Hg7Sn [Fm-3m] was studied in HSE06, where its volume equals 25.5 Å³ per atom.

Sn2GePb5 [Cmm2] was studied in HSE03, where its volume equals 37.7 Å³ per atom.

ellisite (Tl3AsS3) [R3m] was studied in r2SCAN, where its volume equals 27.7 Å³ per atom. In experiments on it, the volume is 26.41 Å³/atom (diffraction).

HfTeSe4 [C2/m] was studied in r2SCAN+D3(BJ), where its volume equals 26.7 Å³ per atom.

Hf2GaAl [Fm-3m] was studied in LDA, where its volume equals 17.7 Å³ per atom.

BaSr4N2S2 [C2/m] was studied in MACE-MPA-0 (machine-learned potential), where its volume equals 26.9 Å³ per atom.

Within LDA, MgCu2GeTe4 [I-42m] (under 2 GPa pressure) is found to have a volume of 26.3 Å³ per atom.

H3BOF4 [P-1] was studied in r2SCAN+D4, where its volume equals 8.8 Å³ per atom. Experimentally, it has a volume of 9.84 Å³/atom (diffraction).